Task: estimate the r2SCAN+rVV10 result for C10H10O4S2 (P-1).
Answer: principal EFG component Vzz at the S site -24.4 ×10²¹ V/m², EFG asymmetry (S) 0.74, magnitude of e²qQ/h at the S site 40.9 MHz and highest-frequency S NQR line 22.2 MHz

Q: What does r²SCAN give for Mo2La2N5 (P4/mmm)?
A: The DOS at the Fermi level is 0.24 per eV per atom.

Q: What does r²SCAN give for La2Ni4RhGe3 (P-4m2)?
A: The optical reflectivity R at 450 nm is 45 %, the optical reflectivity R at 550 nm is 48 %, the optical reflectivity R at 633 nm is 56 % and the optical reflectivity R at 650 nm is 57 %.

Task: estimate the r²SCAN result for Pt3Co (Pmmm).
Answer: Co spin moment magnitude (with SOC) 2.26 μ_B, Pt spin moment magnitude (with SOC) 0.30 μ_B and total spin mag. moment incl. SO coupling 3.00 μB per formula unit

Q: What does r²SCAN give for Nb5B2P (I4/mcm) (remark: metallic, and in good metals electrons carry most of the heat)?
A: The bulk modulus divided by modulus of rigidity is 1.43, the compressional wave velocity is 7.73 km s⁻¹, the shear wave velocity is 4.65 km s⁻¹, the Debye-averaged speed of sound is 5.14 km s⁻¹, the Debye characteristic temperature is 637 K and the κ_min is 1.6 W/m-K.

Q: What does r²SCAN give for Cs2GeP4O13 (P-1)?
A: The bulk modulus divided by modulus of rigidity is 1.59, the compressional wave velocity is 4.08 km s⁻¹, the shear wave velocity is 2.39 km s⁻¹, the Debye-averaged speed of sound is 2.65 km s⁻¹, the Debye characteristic temperature is 317 K and the κ_min is 0.80 W/m-K.

Task: estimate the r²SCAN result for InPt2La4 (Pbam).
Answer: saturation magnetization 0.049 T and spin polarisation at the Fermi level 5 %

Q: What does r2SCAN+rVV10 shifted to the HSE06 gap give for SrPtCl6 (R-3m)?
A: The photon energy at which the direct absorption coefficient reaches 1 μm⁻¹ is 2.94 eV, the calculated energy difference ΔE (absorption onset minus band gap) is 0.15 eV, the photon energy at which the direct absorption coefficient reaches 10 μm⁻¹ is 3.44 eV, the direct-transition absorption coefficient α(589 nm) is 0.00 per μm and the ideal PCE at 0.5 μm absorber thickness (direct transitions only) is 4.9 %.

Q: What does r²SCAN give for Au6Pd5Mg (Immm)?
A: The average Bader charge of Mg is 1.65 e, the average Bader charge of Pd is -0.03 e and the average Bader charge of Au is -0.25 e.

Q: What does r²SCAN give for Sc4GeC2Sb (P-6m2)?
A: The elastic stiffness C11 is 204 GPa, the elastic stiffness C12 is 67.8 GPa, the elastic stiffness C13 is 53.4 GPa, the elastic stiffness C33 is 212 GPa and the elastic stiffness C44 is 65.8 GPa.

Q: What does r2SCAN+U+rVV10 give for TiSrTlBr6 (Cc)?
A: The net magnetic moment μ is 0.1 μB/atom.

Q: What does r²SCAN give for Hf2SnF11 (Ibam)?
A: The me* (DOS) is 10 mₑ, the electron effective density of states (Nc) at 300 K is 7.9e+20 cm^-3, the E(next same-spin CB) − E(lowest CB) is 0.00 eV, the hole effective mass mp* is 10 mₑ, the hole density-of-states effective mass is 11 mₑ and the NV (300 K) is 9.3e+20 cm^-3.

Q: What does r²SCAN give for Fe6Ge2N (P4/mmm)?
A: The principal EFG component Vzz at the Ge site is 0.77 ×10²¹ V/m², the EFG asymmetry (Ge) is 0.00, the magnitude of e²qQ/h at the Ge site is 3.66 MHz, the highest-frequency Ge NQR line is 0.610 MHz, the principal EFG component Vzz at the N site is -0.26 ×10²¹ V/m² and the EFG asymmetry (N) is 0.00.

Q: What does r2SCAN+U give for CrEuF6 (Fm-3m)?
A: The enthalpy of formation is -3.5 eV per atom.

Task: estimate the r²SCAN result for Si (Imma).
Answer: volume per atom 21 Å3/atom
In the lab, Si (Fd-3m) shows a volume of 20.02 Å³/atom (diffraction).

Q: What does r²SCAN give for PtV8Nb3 (R3m)?
A: The ⟨V_Bader⟩(Nb) is 16.5 Å3, the ⟨V_Bader⟩(V) is 13.0 Å3 and the ⟨V_Bader⟩(Pt) is 23.5 Å3.

Task: estimate the r2SCAN+rVV10 result for BiMnSn2Te5 (P21).
Answer: n(Bi 6s) per atom summed over filled states 1.9, occupied Bi 6s band center relative to the valence band maximum -11.09 eV, n(Bi 6p) per atom summed over filled states 2.6, n(Mn 3d) per atom summed over filled states 5.5, occupied Mn 3d band center relative to the valence band maximum -3.23 eV and n(Sn 5s) per atom summed over filled states 1.9

Task: estimate the r²SCAN result for Al2Ga7Zn2 (C2/m).
Answer: average Bader charge of Zn -0.12 e, average Bader charge of Ga -0.22 e and average Bader charge of Al 0.89 e

Q: What does r2SCAN+rVV10 give for Ca3BaTe4 (P6_3/mmc)?
A: The calculated lowest direct energy gap with spin–orbit effects is 2.43 eV.

Task: estimate the HSE06 result for SnMgCu2Se4 (Pmn2_1).
Answer: calculated smallest direct gap 1.02 eV, calculated band gap with SOC 0.97 eV and calculated lowest direct energy gap with spin–orbit effects 0.97 eV

Q: What does r²SCAN give for Ga6Ag3Mg (Cmc2_1)?
A: The enthalpy of formation is 0.0 eV per atom.

Q: What does r2SCAN+rVV10 give for CaTlBrCl2 (Cmcm)?
A: The valence-band separation Ev1 − Ev2 is 0.03 eV.

Q: What does r²SCAN give for SrScAu (P4/nmm)?
A: The volume-specific absorption cross-section σ_abs/V of a small sphere in H₂O (400–700 nm) is 28 μm²/μm³ and the volume-specific absorption cross-section σ_abs/V of a small sphere in H₂O (700–1350 nm) is 7.8 μm²/μm³.

Q: What does r2SCAN+rVV10 give for Pu3CeRb4S8 (R-3m)?
A: The electron mass m* in the basal (ab) plane is 17 mₑ.

Q: What does r²SCAN give for MnN (P6_3/mmc)?
A: The largest sphere-integrated spin magnetisation is 3.19 μ_B and the energy by which the best altermagnetic configuration is favored over the best non-altermagnetic one is -64 meV per magnetic atom.
Experimentally, MnN (theta-MnN, tetragonally distorted NaCl type, I4/mmm) has an ordered moment of 3.3 μB (for Mn, 300 K, neutron powder diffraction).

Task: estimate the r2SCAN shifted to the HSE06 gap result for Nb2O14S3 (Pna2_1).
Answer: refractive index na at 589 nm 1.79, index of refraction for b-polarized light (589 nm) 1.76 and RI at 589 nm (along c) 1.85

Task: estimate the r²SCAN result for HfNb2In (Imm2).
Answer: n(In 5p) per atom summed over filled states 2.3 and DOS-weighted average of E − EF over occupied In 5p states -2.57 eV

Task: estimate the r²SCAN result for SnYb2Ge2 (P4/mbm).
Answer: shear modulus 32.4 GPa, elastic modulus (E) 82.1 GPa, Poisson's ratio 0.27, ρ 8.74 g/cm^3, inverse volume compressibility 58.9 GPa and universal anisotropy factor AU 0.53

Task: estimate the r2SCAN+U result for Sr2NiIrO6 (Fm-3m).
Answer: enthalpy of formation -2.0 eV per atom

Task: estimate the r²SCAN result for Ga2Rh3Ca (P6/mmm).
Answer: volume per atom 17 Å3/atom

Q: What does r2SCAN+rVV10 give for Sc3PoI7 (P3m1)?
A: The energy above the hull (EAH) is 8 meV atom⁻¹, the cohesion energy is 3.68 eV per atom, the ρ is 5.08 g/cm^3 and the SOC-corrected formation energy is -1.348 eV per atom.

Task: estimate the r²SCAN result for Ca2ZnO3 (Immm).
Answer: shear modulus 39.8 GPa, elastic modulus (E) 108 GPa, Poisson's ratio 0.36, ρ 4.33 g/cm^3, inverse volume compressibility 132 GPa and universal anisotropy factor AU 14